Calculated properties

| formula | space group | theory | remark | result | measured |
|---|---|---|---|---|---|
| NaLaSSe | R3m | DFT-r2SCAN | - | frequency of the lowest Γ-point optical mode (negative values denote imaginary frequencies) 106.1 cm-1; Tr(κ$_L$)/3 at 300 K 2.577 W/mK; lattice thermal conductivity perpendicular to the c axis at 300 K 3.312 W/mK; phonon thermal conductivity along the c-axis at 300 K 1.107 W/mK; mean phonon thermal conductivity κ$_{ph}$ at 300 K, excluding phonon-isotope scattering 2.592 W/mK | - |
| ordered GaAs$_{0.5}$Sb$_{0.5}$ | R$\bar{3}$m | DFT-r2SCAN | - | K$_0$ 70 GPa | - |
| alpha-scandium | - | DFT-PBEsol | - | atomic volume 23.6 A^3/atom | volume 24.97 Å³/atom (diffraction) |
| Ca2AgGaTe4 | I-42m | DFT-PBEsol | doubtful | static dielectric constant 9.4 | - |
| Pd$_2$AuAl | P4/mmm | SG4 | - | frequency of the lowest Γ-point optical mode (negative values denote imaginary frequencies) 94.92 cm-1 | - |
| SrTlO$_6$I | P312 | SevenNet-0+D3(BJ) (machine-learned potential) | - | K$_0$ 80 GPa | - |
| TiRu$_6$P$_4$ | P$\bar{6}$m2 | DFT-PBEsol | - | frequency of the lowest Γ-point optical mode (negative values denote imaginary frequencies) 39.77 cm-1 | - |
| Mo$_6$PtRh | Pm$\bar{3}$ | PET-OMAD-S (machine-learned potential) | without LO-TO splitting | ω$_{max}$(Γ) 249 cm-1 | - |